DFT results

Q: What does RPA@r²SCAN give for orthorhombic Ta2S5 (Cmmm, no. 65)?
A: The formation energy is -0.74 eV per atom.

Q: What does HSE06 give for cubic NaK2P (Fm-3m, no. 225)?
A: The calculated band gap is 0.80 eV.

Q: What does r2SCAN give for orthorhombic K2Pt3Te4 (Fmmm, no. 69)?
A: The formation energy is -0.68 eV per atom.

Task: estimate the HSE06 result for Lu2Mn3NiSn4 (C222) (remark: doubtful).
Answer: volume 21.7 Å³ per atom

Task: estimate the LDA result for tetragonal C2HgN2 (I-42d, no. 122) (at 0.5 GPa).
Answer: volume 18.3 Å³ per atom
Experimentally, C2HgN2 (I-42d) at ambient pressure has a volume of 20.64 Å³/atom (diffraction).

Task: estimate the r2SCAN result for Ta3Ga (Pm-3n).
Answer: volume 17.2 Å³ per atom

Q: What does HSE06+D3(BJ) give for trigonal Zr3PtSe8 (P-3m1, no. 164)?
A: The lowest optical phonon at the zone centre (negative if imaginary) is 23.76 cm⁻¹.

Q: What does N12 give for B11 TiAu (P4/nmm)?
A: The volume is 16.6 Å³ per atom.
Experiment gives TiAu (Pm-3m) a volume of 17.23 Å³/atom (diffraction).

Task: estimate the PBEsol result for rhombohedral RhAlF6 (R-3, no. 148).
Answer: volume 11.2 Å³ per atom

Task: estimate the HSE06 result for orthorhombic Sc2AlN3 (Immm, no. 71).
Answer: calculated smallest direct gap 2.882 eV

Q: What does r²SCAN+rVV10 give for monoclinic Sn2PbGeSe2Te2 (Pm, no. 6) (+1.6% biaxial strain in the (001) plane, other dimensions held)?
A: The energy relative to the unstrained cell is 3.590 meV/atom and the mean in-plane stress, positive in tension is 1.173 GPa.

Task: estimate the vdW-DF-cx result for trigonal IrPt2Al2 (P-3m1, no. 164) (at 5 GPa).
Answer: density of states within about 0.2 eV of the Fermi level 0.240 states/eV per atom

Task: estimate the SG4 result for cubic NiAlSb (F-43m, no. 216) (remark: without LO-TO splitting).
Answer: highest zone-center phonon frequency 250 cm⁻¹

Q: What does r2SCAN give for rhombohedral Zn4SeTe3 (R3m, no. 160)?
A: The volume is 27.1 Å³ per atom.

Q: What does PBEsol give for hexagonal KIrTe2 (P6_3/mmc, no. 194)?
A: The volume is 27.7 Å³ per atom.

Task: estimate the rVV10 result for triclinic Cd2N2SeS5 (P1, no. 1).
Answer: volume 19.5 Å³ per atom

Q: What does PBEsol give for orthorhombic Na2LiBrI2 (Cmcm, no. 63)?
A: The shear modulus (Hill average) is 11.22 GPa, the Young's modulus (Hill average) is 28.23 GPa, the highest zone-centre vibration of the computed cell is 192.1 cm⁻¹, the Poisson's ratio (Hill average) is 0.259, the longitudinal speed of sound in a polycrystal is 3.021 km/s and the transverse speed of sound in a polycrystal is 1.724 km/s.

Q: What does LDA give for MgNbCuNi (F-43m) (remark: without LO-TO splitting)?
A: The highest zone-center phonon frequency is 317 cm⁻¹.

Task: estimate the TASK result for Al2BP3 (I-4m2) (+4.5% shear strain between [001] and [110]).
Answer: calculated band gap 1.47 eV

Task: estimate the optB88-vdW result for monoclinic In2GaBi3 (Cm, no. 8).
Answer: density of states within about 0.2 eV of the Fermi level 0.466 states/eV per atom

Q: What does HSE06 give for PtCoCuAl2 (Cm)?
A: The volume is 14.3 Å³ per atom.

Task: estimate the PET-OMat-S (machine-learned potential) result for rock-salt ZnO (Fm-3m) (+1% uniaxial strain along [001], other dimensions held).
Answer: energy relative to the unstrained cell 0.621 meV/atom and uniaxial stress, positive in tension 1.926 GPa

Q: What does HSE06 give for rhombohedral CdIn2SiO6 (R3, no. 146) (+1.5% biaxial strain in the (0001) plane)?
A: The calculated smallest direct gap is 3.102 eV.

Task: estimate the PBEsol result for tetragonal CaRhMnSi2 (I-4m2, no. 119).
Answer: net magnetic moment 0.46 μB per atom